First-principles data

cobalt gallium germanide Co2GaGe2 (P-3m1) by SCAN => energy of formation -0.18 eV per atom
strontium aluminum oxide SrAl2O4 (P21/m) by AM05 (remark: doubtful) => hole mass (harmonic mean over directions) 1.028 m_e
zirconium molybdenum silicide ZrMoSi6 (P4/mmm), in the ZrMoAl6 lattice by r2SCAN meta-GGA => density of states within about 0.2 eV of the Fermi level 0.573 states/eV per atom, spin polarisation near the Fermi level -4.39 %, largest spin moment on one atom 0.624 μB
intermetallic TiAuAl (F-43m) by GGA-PBEsol => bulk modulus 130 GPa
orthorhombic CaF2 by GGA-PBEsol => energy of formation -3.93 eV per atom [experiment: CaF2 (Fm-3m): formation enthalpy -1220 kJ/mol (298 K)]
skippenite (Bi2Se2Te), at a pressure of 6 GPa by PET-MAD-S 1.6+D3(BJ) (machine-learned potential) => mean lattice thermal conductivity at 300 K 4.194 W/(m K), lattice thermal conductivity across the c axis at 300 K 4.245 W/(m K), lattice thermal conductivity along the c axis at 300 K 4.093 W/(m K), mean lattice thermal conductivity at 300 K with a single isotope of each element 4.245 W/(m K) [experiment: Bi2Se2Te (R-3m): thermal conductivity 1.45 W/(m K) (n-type), thermal conductivity 1.45 W/(m K) (n-type, conductivity 8.3e4 S/m)]
palladium nickel germanide PdNiGe (P4/nmm), under uniaxial strain of +1% in the [001] direction, other dimensions fixed by DFT-LDA => density of states within about 0.2 eV of the Fermi level 0.164 states/eV per atom, energy relative to the unstrained cell 1.295 meV/atom, uniaxial stress, positive in tension 3.260 GPa
intermetallic Cu5In (P-62m) by DFT-LDA => energy of formation 0.01 eV per atom
Pb4SSe2Te (R3m), at a pressure of 6 GPa by GFN1-xTB (tight binding) (remark: without LO-TO splitting) => top optical phonon 281 cm⁻¹
CoPt3 (Pm-3m) by MEAM (force field) => volume 14.3 Å³ per atom [experiment: volume 14.06 Å³/atom (diffraction)]
intermetallic LiTiRhSn (F-43m) by evGW0@r2SCAN => calculated smallest direct gap 1.886 eV
tetragonal SrTiO3 (I4/mcm), +1.2% shear, axes [110] and [001] by r2SCAN meta-GGA (remark: without LO-TO splitting) => top optical phonon 834 cm⁻¹ [experiment: unstrained SrTiO3 (cubic perovskite, Pm-3m): highest zone-centre phonon 546 cm⁻¹ (earlier experimental reports)]
intermetallic Y2HfTi3Ir4 (C222), +0.8% axial strain in the [100] direction by PET-OMAD-S (machine-learned potential) (remark: without LO-TO splitting) => top optical phonon 317 cm⁻¹
indium gallium aluminum nitride InGaAl2N4 (C2/m), at a pressure of 7.5 GPa by GGA-PBEsol => volume 9.4 Å³ per atom
indium tantalum oxide InTaO4 (Cmmm) by HSE06 hybrid DFT => calculated band gap 4.19 eV
aluminum bismuth oxide AlBiO4 (Cmmm) by HSE12 => calculated smallest direct gap 1.857 eV
lanthanum gallium silicide La2GaSi2 (P4/mbm) by GGA-PBEsol => energy of formation -0.68 eV per atom
AlSiCN (P3m1), +1.2% biaxial strain in the (0001) plane by r2SCAN meta-GGA => volume 10.6 Å³ per atom
Sr4ZnCdP2As2 (Pm) by DFT-LDA (remark: doubtful: it includes the strain energy of another functional's geometry) => energy of formation -0.87 eV per atom
GeCu2O4 (Fddd) by rMS-RPBEl => largest spin moment on one atom 0.655 μB [experiment: GeCu2O4 (I41/amd): ordered moment 0.89 μB (for Cu, 2 K, neutron powder diffraction)]
CaPd2PSb (I4mm) by MACE-MPA-0 (machine-learned potential) => energy of formation -0.74 eV per atom
intermetallic Mo2Rh (Fd-3m) by HISS => volume 15.2 Å³ per atom
rock-salt BaTe (Fm-3m), (110) plane strained biaxially by +3%, remaining dimensions unchanged by GGA-PBEsol => energy relative to the unstrained cell 15.90 meV/atom, mean in-plane stress, positive in tension 1.957 GPa
InAl2BP4 (P3m1) by MACE-MPA-0 (machine-learned potential) => energy of formation -0.20 eV per atom